Calculated properties

In the lab, unstrained C2Na2Pd (P-3m1) shows a smallest direct gap of 2.09 eV (powder, diffuse reflectance). Calculations on trigonal C2Na2Pd (space group P-3m1, no. 164) (biaxially strained by -2% in the (0001) plane) with HSE06@PBE yield a calculated band gap of 1.54 eV.
Experimentally, HfO2 (P21/c) has a smallest direct gap of 5.61 eV (monoclinic, powder, 300 K, diffuse reflectance). Calculations on m-HfO2 with GW (G0W0@PBE) yield a calculated smallest direct gap of 5.695 eV.
With LDA, we obtain for a sheet of InS (+0.8% uniaxial strain in its plane, at right angles to a shortest lattice vector) an electron effective mass of 0.22 electron masses.
With LDA, we obtain for SrSnS3 (space group R3m) an electron effective mass of 0.25 electron masses.
Calculations on trigonal ordered Ga0.625Sc0.375N (space group P3m1, no. 156) with PBE yield a formation energy of -0.83 eV per atom.
Calculations on rhombohedral ordered CaZr0.5Ti0.5O3 (space group R3m, no. 160) with PBEsol yield a density of 4.121 g/cm³, a mean distance to the nearest neighbour of 2.026 Å, a lattice constant a of 5.595 Å, a lattice constant c of 14.06 Å and a shortest distance from Ti to another atom of 1.877 Å.
Calculations on trigonal ordered Hg0.5Cd0.5S (space group P3m1, no. 156) with PBEsol yield a volume of 25.2 Å³ per atom.
Calculations on triclinic As2BiO10Sb (space group P-1, no. 2) with PBE yield a lattice constant a of 5.537 Å, a lattice constant b of 5.766 Å, a lattice constant c of 7.399 Å, a density of 5.120 g/cm³, a mean distance to the nearest neighbour of 1.801 Å and a shortest distance from Bi to its first shell of neighbours of 2.078 Å.
Experiment gives unstrained C (Fd-3m) a volume of 5.67 Å³/atom (293 K, diffraction). With SCC-DFTB (tight binding), we obtain for BC8 C (biaxially strained by -2.4% in the (110) plane) a volume of 5.4 Å³ per atom.
Calculations on tetragonal ordered PbZr0.5Ti0.5O3 (space group P4mm, no. 99) with r2SCAN0 yield a calculated band gap of 3.93 eV.
With PBE+D3(BJ), we obtain for rhombohedral AsCd2I (space group R3m, no. 160) a lowest optical phonon at the zone centre (negative if imaginary) of 28.70 cm⁻¹.
Calculations on cubic Cd2O4Sn (space group Fd-3m, no. 227) with PBE yield a bulk modulus of 125 GPa.
With PET-OMat-S (machine-learned potential), we obtain for orthorhombic BiIn5Sb4 (space group Imm2, no. 44) (biaxially strained by -0.75% in the (001) plane) an energy relative to the unstrained cell of 0.516 meV/atom and a mean in-plane stress, positive in tension of -0.301 GPa.
Calculations on trigonal CHf4N5Nb2 (space group P-3m1, no. 164) with r2SCAN yield a volume of 11.4 Å³ per atom.
Calculations on Sc2Ge2Se2S3 (space group P3m1) with LDA (remark: doubtful: it includes the strain energy of another functional's geometry) yield a formation energy of -1.14 eV per atom.
Calculations on GaB2As3 (space group Imm2) (+1% biaxial strain in the (001) plane) with r2SCAN yield a hole mass (harmonic mean over directions) of 0.205 m_e, an energy relative to the unstrained cell of 2.267 meV/atom and a mean in-plane stress, positive in tension of 2.210 GPa.